First-principles data

Formula, Space group, Case, Functional, Remark, Result, expt.
MnPdNi6, P4/mmm, -, PET-OMat-S (machine-learned potential), -, average volume per atom 11.6 Å³ per atom, -
LiCu3O2, R-3m, -, PBE+D3(BJ), doubtful: it includes the strain energy of another functional's geometry, ΔEf -0.66 eV per atom, -
sphalerite ZnTe, -, -, WC, -, computed minimum direct band gap 1.202 eV, band gap 2.26 eV
TiMo2SnSe8, C2/m, -1% uniaxial strain along [001], DFT-PBEsol, -, average volume per atom 22.1 Å³ per atom, -
Ga2Cd3SnO8, Cm, -, DFT-PBEsol, -, average volume per atom 12.7 Å³ per atom, -
CuScGaC2, P-4m2, -, SevenNet-0 (machine-learned potential), -, average volume per atom 13.4 Å³ per atom, -
ScV2N2Br, P-6m2, -, DFT-PBEsol, without LO-TO splitting, ω_max(Γ) 532 cm^-1, -
CoPtNiSi6, P3m1, -, DFT-PBEsol, -, average volume per atom 13.7 Å³ per atom, -
SrPbTi2O6, P4/mmm, -, DFT-PBE, doubtful: it includes the strain energy of another functional's geometry, ΔEf -2.73 eV per atom, -
LuGaO3, P6_3/mmc, -, vdW-DF2, -, ΔEf -2.88 eV per atom, -
SiGe5N8, I-4, -, TASK, -, computed minimum direct band gap 3.538 eV, -
Cs2ClBr, Fm-3m, -, GW (G0W0 from PBE), -, computed band gap Eg 7.28 eV, -
SnSi7Ge8, P-4m2, -, DFT-PBEsol, -, computed band gap Eg 0.21 eV, -
InGa2Al2P5, Imm2, -2.4% biaxial strain in the (010) plane, vdW-DF-cx, -, reciprocal of the direction-averaged inverse hole effective mass 0.265 m₀; strain energy per atom 12.80 meV/atom; mean biaxial stress (tension positive) -3.975 GPa, -
ZrHfSi4, C2/m, -, DFT-r2SCAN, -, computed band gap Eg 0.00 eV, -
CuFeNbO4, P4_322, -, PBE+U, -, magnetic moment 0.29 μ_B/atom, -
BaSrTi2O6, P4/mmm, "+1.5% uniaxial strain along [001], other dimensions held", DFT-PBE, -, strain energy per atom 2.256 meV/atom; uniaxial stress σ (positive in tension) 4.047 GPa, -
CdSe, Fm-3m, -, DFT-r2SCAN, without LO-TO splitting, ω_max(Γ) 91 cm^-1, "CdSe (wurtzite, P63mc): zone-centre TO phonon 170 cm⁻¹ (E1)"
VNbSe2S2, P3m1, -, DFT (LDA), -, density of states within about 0.2 eV of the Fermi energy 0.654 states/eV per atom; near-EF spin polarization -1.82 %; largest on-site spin moment 0.597 Bohr magnetons, -
cubic HfO2, Fm-3m, -, PBE+D3(BJ), -, ΔEf -3.45 eV per atom, HfO2 (phase not stated): formation enthalpy -1113 kJ/mol (298 K)
MnFePt3Ni3, P-4m2, -1.5% biaxial strain in the (001) plane, DFT-PBE, -, a-axis length 3.692 Å; lattice parameter c 7.680 Å; ρ 13.83 g cm⁻³; mean nearest-neighbour (NN) spacing 2.594 Å; minimum first-shell distance around Mn 2.611 Å; largest Mn–ligand distance in the first coordination shell 2.744 Å, -
zincblende AlAs, -, -2% biaxial strain in the (001) plane, GFN1-xTB (tight binding), -, average volume per atom 21.3 Å³ per atom, unstrained AlAs (F-43m): volume 22.67 Å³/atom (diffraction)
InGaAlAs3, P3m1, -, DFT-PBEsol, -, ΔEf -0.29 eV per atom, -
oldhamite (CaS), -, -, AM05, -, average high-frequency dielectric constant 5.141; static refractive index n(0) averaged over directions 2.267; birefringence Δn (ne − no) 0.000, -
2H-CuInO2, P63/mmc, -, DFT-PBEsol, -, average volume per atom 13.7 Å³ per atom, CuInO2 (R-3m): volume 13.60 Å³/atom (diffraction)
W3MoO12, P4mm, -, DFT-PBEsol, -, ΔEf -2.15 eV per atom, -
Cs2AgInBr3Cl3, Cmcm, -, DFT-PBEsol, -, ρ 4.541 g cm⁻³; mean nearest-neighbour (NN) spacing 2.818 Å; a-axis length 10.93 Å; lattice constant b 10.76 Å; lattice parameter c 10.38 Å, -
Mg2ZnCl6, C2/m, -, r²SCAN+rVV10, -, computed minimum direct band gap 5.465 eV, -
VWGe2Si2, Amm2, -, PET-OMat-S (machine-learned potential), -, ΔEf -0.17 eV per atom, -
cubic K3Bi, -, -, DFT (LDA), -, lowest optical-branch frequency at the BZ center (negative for an imaginary mode) 61.13 cm^-1, -
bcc Fe, Im-3m, -3% biaxial strain in the (001) plane, DFT-PBE, -, computed band gap Eg 0.00 eV, "unstrained Fe (Im-3m): band gap 0 eV (a metal, no gap)"
Al3PAs2, Cmc2_1, "+3% uniaxial strain along [010], other dimensions held", rSCAN, -, reciprocal of the direction-averaged inverse hole effective mass 0.359 m₀; strain energy per atom 8.855 meV/atom; uniaxial stress σ (positive in tension) 4.230 GPa, -